DFT results

Crystal  Symmetry  Case  Theory  Remark  Result  measured
Ga2AlAs3(010)  Imm2, orthorhombic  thickness t = 6.0 Å  PBE+D3(BJ)  -  ionization energy 5.17 eV  -
HfCoNiSi2  I-4m2, tetragonal  gold atom occupying a cobalt lattice site (AuCo), x_Au = 11.1%  PBEsol  doubtful  net spin moment of the cell 3.578 μB  -
high-temperature clinoenstatite (MgSiO3)  C2/c  -  PBEsol  -  volume 10.9 Å³/atom  MgSiO3 (Pbca): volume = 10.40 Å³/atom (diffraction)
CdZn5S3Se3  Cm, monoclinic  -  GLLB-SC  -  mean electron effective mass 0.16 m_e  -
PdCoO2 delafossite(11-20)  -  thickness t = 8.4 Å  LDA  doubtful: it includes the strain energy of another functional's geometry  surface energy 1.96 J/m2  -
CoNiGe2  Pmn21, orthorhombic  -  PBE  -  volume 13.5 Å³/atom  -
Bi2InSb3Te9  Cm, monoclinic  atomically thin sheet, 2 ML  PBE+D3(BJ)  -  cleavage energy 0.46 J/m2  -
TiNbN2(001)  I41/amd, tetragonal  thickness t = 10.7 Å  LDA  -  density of states within about 0.2 eV of the Fermi level 0.495 states/eV per atom  -
ZrSeTe  P3m1  sheet, 3 layers  PBE+D3(BJ)  doubtful  work function 5.00 eV  -
TiSn2Se6  C2/m  sheet, 1 layer  LDA  -  work function 5.93 eV  -
Fe3Sn  P63/mmc, hexagonal  -  PBEsol  -  lattice constant a 5.353 Å; lattice constant c 4.253 Å; density 9.008 g/cm³; mean distance to the nearest neighbour 2.498 Å; shortest distance between two atoms 2.438 Å  a = 5.458, c = 4.361 Å (Ni3Sn type (D0_19), X-ray diffraction)
Ge2SeTe  Cm, monoclinic  -  PBEsol  without LO-TO splitting  highest zone-center phonon frequency 182 cm-1  -
ScYN2(110)  P4/mmm, tetragonal  thickness t = 7.1 Å  PBE  -  ionization energy 3.15 eV  -
alpha-Ta2C(11-20)  -  thickness t = 6.2 Å  PBE  doubtful: it includes the strain energy of another functional's geometry  surface energy 3.64 J/m2  -
WMo2(0001)  P-3m1, trigonal  thickness t = 13.6 Å  PBEsol  -  density of states within about 0.2 eV of the Fermi level 0.778 states/eV per atom  -
Al3InN4  P-43m, cubic  -  PET-OMat-S+D3(BJ) (machine-learned potential)  -  shear modulus (Hill average) 99.10 GPa; Young's modulus (Hill average) 251.4 GPa; energy of mixing from AlN and InN in the F-43m structure 57.07 meV/atom; Poisson's ratio (Hill average) 0.269; Vickers hardness (empirical estimate) 14.96 GPa; longitudinal speed of sound in a polycrystal 8.338 km/s  -